AuAgSn<sub>2</sub> (No. 164) / PET-OMat-S (machine-learned potential) / Hill shear modulus 13.96 GPa / E<sub>VRH</sub> 39.00 GPa / C11 73.49 GPa / C12 61.17 GPa / C13 44.83 GPa / C33 128.9 GPa
YLuSi2O7 (C2) / r²SCAN / electron band mass 0.49 m_e
MgCdSTe (No. 156) / r²SCAN (remark: without LO-TO splitting) / ω<sub>max</sub>(Γ) 348 cm-1
Gd<sub>2</sub>Fe<sub>14</sub>Zn<sub>3</sub>C<sub>2</sub> (No. 12) / PBE+U / mean atomic volume 12.9 Å³ per atom
Hf<sub>3</sub>Zr<sub>2</sub>C<sub>2</sub>N<sub>3</sub> (No. 160), -1.6% equibiaxial strain in (0001) / GGA-PBE / unit cell dimension a 3.208 Å / c-axis lattice parameter 40.30 Å / mass per unit volume 10.87 g/cm³ / average nearest-neighbor distance ⟨d<sub>NN</sub>⟩ 2.266 Å / d<sub>min</sub>(N–first shell) 2.234 Å / maximum distance from N to its first-shell neighbors 2.356 Å
CoNiAl<sub>2</sub> (No. 25), uniaxial strain ε = +1% along [001] / GGA-PBE / mean atomic volume 12.5 Å³ per atom
NbWTe4 (#187) / r²SCAN+rVV10 / E<sub>form</sub> -0.30 eV per atom
Cs<sub>2</sub>Zn<sub>3</sub>GeAs<sub>4</sub> (No. 21) / MS2 / DOS near E<sub>F</sub> (about ±0.2 eV) 0.104 states/eV per atom
ScInO<sub>2</sub>Se (No. 10) / AM05 / mean atomic volume 16.9 Å³ per atom
Li2La2PbSi2 (Cmc21) / PET-OMat-S (machine-learned potential) / K<sub>0</sub> 54 GPa
8H-SiC, P63mc starting geometry / PET-MAD-S 1.6 (machine-learned potential) / mean atomic volume 10.3 Å³ per atom [experiment: volume 10.34 Å³/atom (8-layer polytype, diffraction)]
Ba10N5ClBr4 (R-3m), +1.5% uniaxial strain along [11-20] / GGA-PBEsol / mean atomic volume 28.6 Å³ per atom